formula	space group	case	theory	result	expt.
SrCuBi(101̄2) surface	P6₃/mmc	-	r²SCAN+rVV10	E_surf 0.80 J m⁻²	-
NbSeS₂	P2₁/m	-	optB86b-vdW	cell volume per atom 19.1 Å3/atom	-
crystal of GaAs grown at anion share 0.55 and a temperature of 900 °C, with magnesium doping of 10^18.33 per cm³	-	-	VASP (PBEsol with hybrid band edges)	log10 of the hole concentration in cm⁻³ 18.33; log10 of the compensating charge density in e/cm³ 15.37; thermodynamic supersaturation -0.294 eV	-
Si: silicon with 2 B and 1 F added, and 1 Si removed, in charge state −1, structure dcbb18	-	-	our DFT code (PBEsol)	energy relative to the initial configuration -0.54 eV	-
lithium orthotantalate	P2/c	-	r²SCAN+rVV10	calculated energy band gap 5.02 eV	Li3TaO4 (alloy, Fm-3m): band gap 4.65 eV
NaAuH₂	R3̄m	-	r2SCAN meta-GGA	magnetic moment per atom 0.00 Bohr magnetons per atom	-
NbCu₄Al₈H	I4mm	no spin	r2SCAN meta-GGA	ΔH_f -0.12 eV atom⁻¹	-
ThSnBr6	P-6	-	r²SCAN+rVV10	volumetric mass density 5.71 g cm⁻³; signed distance to the hull of all other phases (positive above) 22 meV/atom; crystal binding energy relative to isolated atoms 3.86 eV atom⁻¹	-
Cs₂CuHS₂	C2/m	-	r²SCAN+rVV10	cell volume per atom 31.1 Å3/atom	-
ScCu₄Al₈	I4/mmm	-	r2SCAN meta-GGA	cell volume per atom 14.6 Å3/atom	-
F–Si–Si–H dimers at +1% strain	-	-	DFT (PBE)	ΔE(strain + steric) 0.13 eV per dimer; IP 5.46 eV	-
LaPt₂Ge(131) surface	Cmcm	-	RPBE	DFT-RPBE adsorption energy E_ads of C 3.11 eV; CH₃ adsorption energy (RPBE) 0.56 eV; RPBE adsorption energy of C relative to that of CH₃ 2.54 eV	-